Simulation summary

1. BaCaCd2Ag2 (P-3m1), on the lattice of BaCaAu2Ag2: DFT-PBEsol (remark: doubtful) ω_p ∥ c 2.944 eV, ρ_0λ along c 28.01 10⁻¹⁶ Ω m²
2. SnAgSc (P6₃mc): DFT (r2SCAN) (remark: doubtful) ω_p ∥ c 1.261 eV
3. HfRu2Cd (P4/mmm): DFT (r2SCAN) ω_p ∥ c 5.059 eV, (ρλ)_avg over directions 10.61 10⁻¹⁶ Ω m², ab-plane ρ × λ 10.63 10⁻¹⁶ Ω m², ρ_0λ along c 10.56 10⁻¹⁶ Ω m²
4. Ca2YGa3 (P4/mmm): DFT (r2SCAN) (remark: doubtful) ω_p ∥ c 4.006 eV
5. AlRh₅ (P4/mmm): DFT-PBEsol (remark: doubtful) ω_p ∥ c 4.779 eV
6. Sn₄AgIr (P4/mmm): DFT (r2SCAN) (remark: doubtful) ω_p ∥ c 5.995 eV
7. PdTaTiHf (P4mm): DFT-PBEsol (remark: doubtful) ω_p ∥ c 3.879 eV, ρ_0λ along c 14.35 10⁻¹⁶ Ω m²
8. Cu2InN (R-3m): DFT (r2SCAN) (remark: doubtful) ω_p ∥ c 4.586 eV, ρ_0λ along c 17.29 10⁻¹⁶ Ω m²
9. NiRuMo₂ (I4/mmm): DFT-PBEsol ω_p ∥ c 6.012 eV, (ρλ)_avg over directions 7.569 10⁻¹⁶ Ω m², ab-plane ρ × λ 6.865 10⁻¹⁶ Ω m², ρ_0λ along c 9.521 10⁻¹⁶ Ω m², total energy with respect to the P4/mmm structure 11.77 meV/atom, Poisson's ratio (Hill) 0.300
10. Pd₂Si (Immm): DFT-PBEsol ω_p ∥ c 5.978 eV, (ρλ)_avg over directions 8.986 10⁻¹⁶ Ω m², ab-plane ρ × λ 7.684 10⁻¹⁶ Ω m², ρ_0λ along c 13.60 10⁻¹⁶ Ω m², Poisson's ratio (Hill) 0.366, polycrystalline longitudinal sound velocity 5.202 km/s; vs experimental value: Pd2Si (P-62m): plasma energy = 2.8 eV (Drude fit to optical constants)
11. HfPdNi2Ge2 (P4mm): DFT-PBEsol (remark: doubtful) ω_p ∥ c 2.740 eV
12. NbIrNiZn (I-4m2): DFT (r2SCAN) (remark: doubtful) ω_p ∥ c 1.354 eV
13. PtSrBaGe (R3m): DFT-PBEsol (remark: doubtful: two programs disagree under PBEsol) ω_p ∥ c 0.439 eV, ρ_0λ along c 369.7 10⁻¹⁶ Ω m²
14. Zn₂Ti₃Ge (P4/mmm): DFT-PBEsol ω_p ∥ c 2.664 eV, (ρλ)_avg over directions 9.743 10⁻¹⁶ Ω m², ab-plane ρ × λ 7.412 10⁻¹⁶ Ω m², ρ_0λ along c 26.27 10⁻¹⁶ Ω m², Poisson's ratio (Hill) 0.332, polycrystalline longitudinal sound velocity 5.408 km/s
15. ordered Ba₀.₅Ca₀.₅IrN (P4̄m2): DFT (r2SCAN) (remark: doubtful: two programs disagree under PBEsol) ω_p ∥ c 1.131 eV, ρ_0λ along c 189.2 10⁻¹⁶ Ω m²
16. Zn₃YCa₂ (P4/mmm): DFT-PBEsol (remark: doubtful) ω_p ∥ c 4.080 eV
17. delafossite CoPdO₂, uniaxial strain ∥ [0001]: +0.5%: DFT (r2SCAN) (remark: doubtful: two programs disagree under PBEsol) ω_p ∥ c 0.268 eV, ρ_0λ along c 4474 10⁻¹⁶ Ω m²; vs experimental value: CoPdO2 (R-3m): plasma energy = 0.285 eV (along c, at room temperature, from a fit to reflectance spectra, on a single crystal)
18. BaSrPtSi (R3m), on the lattice of BaSrPtGe: DFT (r2SCAN) (remark: doubtful: two programs disagree under PBEsol) ω_p ∥ c 0.538 eV, ρ_0λ along c 327.1 10⁻¹⁶ Ω m²
19. WPtRu (P4/nmm), on the lattice of WPtCu: DFT-PBEsol (remark: doubtful) ω_p ∥ c 2.718 eV
20. InPtCu₂ (I4/mmm), constrained to the Rh₂PtIn lattice: DFT (r2SCAN) (remark: doubtful) ω_p ∥ c 7.865 eV
21. Nb₂YGe₂ (I4/mmm): DFT-PBEsol (remark: doubtful) ω_p ∥ c 2.995 eV
22. NiCoSi₂ (P4mm), constrained to the PtNiSi₂ lattice: DFT-PBEsol ω_p ∥ c 4.102 eV, (ρλ)_avg over directions 13.83 10⁻¹⁶ Ω m², ab-plane ρ × λ 14.15 10⁻¹⁶ Ω m², ρ_0λ along c 13.23 10⁻¹⁶ Ω m²
23. La2NiGa (P4/mmm): DFT (r2SCAN) (remark: doubtful: two programs disagree under PBEsol) ω_p ∥ c 3.817 eV, ρ_0λ along c 16.38 10⁻¹⁶ Ω m²
24. Hf2ZnIn (P4/mmm): DFT-PBEsol (remark: doubtful) ω_p ∥ c 2.587 eV